AlCu (R-3m)
functional: r²SCAN
remark: doubtful: it includes the strain energy of another functional's geometry
enthalpy of formation: -0.12 eV per atom
observed: AlCu (C2/m): formation enthalpy = -9.8 kcal/mol (298 K)

Ni₃Pd₄ (No. 166), in the ferromagnetic phase
functional: GGA-PBEsol
enthalpy of formation: 0.06 eV per atom

germanium(IV) nitride (No. 220)
functional: PBE+D3(BJ)
enthalpy of formation: -0.07 eV per atom
observed: Ge3N4 (phase not stated): formation enthalpy = -65.3 kJ/mol (298 K)

NiPdS₂ (No. 25)
functional: r²SCAN
remark: doubtful: it includes the strain energy of another functional's geometry
enthalpy of formation: -0.45 eV per atom

Ga₃P₂As (No. 8), Cm site ordering
functional: r²SCAN
remark: doubtful: it includes the strain energy of another functional's geometry
enthalpy of formation: -0.48 eV per atom

HfBa₂Si₂O₈ (No. 100)
functional: WC
remark: doubtful: it includes the strain energy of another functional's geometry
enthalpy of formation: -3.20 eV per atom

InY₂P₃ (No. 187)
functional: r²SCAN
remark: doubtful: it includes the strain energy of another functional's geometry
enthalpy of formation: -1.09 eV per atom

Hg4SSeTe2 (P3m1)
functional: GGA-PBE
enthalpy of formation: -0.13 eV per atom

Au₂InSb₃ (No. 44)
functional: PET-MAD-S 1.6 (machine-learned potential)
enthalpy of formation: -0.01 eV per atom

ordered AlP₀.₅Sb₀.₅ (No. 160)
functional: PET-MAD-S 1.6 (machine-learned potential)
enthalpy of formation: -0.40 eV per atom

CrAsP₄ (No. 33)
functional: GGA-PBE
enthalpy of formation: 0.04 eV per atom

GaBNAs (No. 187)
functional: r2SCAN+D3(BJ)
enthalpy of formation: 0.09 eV per atom

ordered Hf₀.₅Zr₀.₅C (No. 74)
functional: GGA-PBE
remark: doubtful: it includes the strain energy of another functional's geometry
enthalpy of formation: -0.95 eV per atom

MoTiN₂ (No. 25)
functional: GGA-PBEsol
enthalpy of formation: -1.29 eV per atom

ordered W₀.₂₅Mo₀.₇₅Se₀.₇₅Te₁.₂₅ (No. 6)
functional: GGA-PBE
remark: doubtful: it includes the strain energy of another functional's geometry
enthalpy of formation: -0.31 eV per atom

Nb₂Ta₂HfN₅ (No. 38)
functional: DFT-LDA
remark: doubtful: it includes the strain energy of another functional's geometry
enthalpy of formation: -1.76 eV per atom

Cu2Te (C2/c)
functional: GGA-PBE
enthalpy of formation: 0.15 eV per atom
observed: Cu2Te (phase not stated): formation enthalpy = -10 kcal/mol (298 K)

ordered AlP₀.₅As₀.₅ (No. 160)
functional: r²SCAN
enthalpy of formation: -0.69 eV per atom

zirconium orthosilicate (No. 11)
functional: GGA-PBE
enthalpy of formation: -2.90 eV per atom
observed: ZrSiO4 (zircon, I41/amd): formation enthalpy = -2033.4 kJ/mol (298 K)

TaMoN2 (P-3m1)
functional: GGA-PBE
remark: doubtful: it includes the strain energy of another functional's geometry
enthalpy of formation: -0.65 eV per atom

Sn₂Au₃Co₃ (No. 38)
functional: WC
remark: doubtful: it includes the strain energy of another functional's geometry
enthalpy of formation: 0.17 eV per atom

Ag2YInTe4 (I-4)
functional: r²SCAN
enthalpy of formation: -0.63 eV per atom

WCrO4 (Cmmm)
functional: PBE+U
enthalpy of formation: -2.27 eV per atom

Ta3Nb2C5 (I4/mmm)
functional: PET-MAD-S 1.6 (machine-learned potential)
enthalpy of formation: -0.72 eV per atom

rock-salt scandium mononitride
functional: DFT-LDA
enthalpy of formation: -2.34 eV per atom
observed: formation enthalpy = -284.5 kJ/mol (single crystal, 298 K)

lithium auride (No. 166)
functional: SCAN
remark: doubtful: it includes the strain energy of another functional's geometry
enthalpy of formation: -0.46 eV per atom

SnFeOs₂ (No. 225)
functional: DFT-LDA
remark: doubtful: it includes the strain energy of another functional's geometry
enthalpy of formation: 0.47 eV per atom

Al₂WTi (No. 47)
functional: GGA-PBEsol
enthalpy of formation: -0.22 eV per atom

ordered In₀.₄Ga₀.₂Al₀.₄P (No. 8)
functional: DFT-LDA
remark: doubtful: it includes the strain energy of another functional's geometry
enthalpy of formation: -0.39 eV per atom

Si₄C₃Ge (No. 156)
functional: r²SCAN
remark: doubtful: it includes the strain energy of another functional's geometry
enthalpy of formation: 0.06 eV per atom

WTiCN (No. 160)
functional: r²SCAN
enthalpy of formation: -0.80 eV per atom

calcium manganate (No. 194)
functional: PW91
remark: not the ground state; doubtful: it includes the strain energy of another functional's geometry
enthalpy of formation: -2.44 eV per atom
observed: CaMnO3 (Pnma): formation enthalpy = -1238 kJ/mol (powder)